1. TeSeO4 (Ima2): r2SCANh volume 15.7 Å³ per atom; vs measured: TeSeO4 (P1): volume 15.14 Å³/atom (diffraction)
2. Si2As2O7 (P-3): r2SCAN+rVV10 volume 15.9 Å³ per atom
3. TiRu2O7 (C222_1): r2SCAN+rVV10 volume 10.4 Å³ per atom
4. Ti2SeS2 (P-1): r2SCAN+rVV10 volume 18.1 Å³ per atom
5. Mo2SiO7 (P2): r2SCAN+rVV10 volume 12.4 Å³ per atom
6. Pd5Bi (C2/m): r2SCAN volume 16.4 Å³ per atom
7. HSi2O3F3 (P3): r2SCAN volume 11.6 Å³ per atom
8. Sr4ON2 (P2/m): r2SCAN volume 23.6 Å³ per atom